- silicon disulfide (Fdd2): r2SCAN atomic volume 25.6 Å^3/atom; vs measured: SiS2 (I-42d): volume 21.34 Å³/atom (diffraction)
- Ti3V2Sn3 (P63/mcm): r2SCAN K_0 115 GPa
- Rb4Re2O9 (P1), gap: G0W0, wavelength: 470, thickness: 500: an independent-particle absorption spectrum (r²SCAN, shifted to G0W0's gap) calculated absorption onset offset E_onset − E_g 0.09 eV, RI at 470 nm 1.76, birefringence (λ = 470 nm) 0.091
- Y3InTe6 (Cmc21): r2SCAN E_f -1.33 eV/atom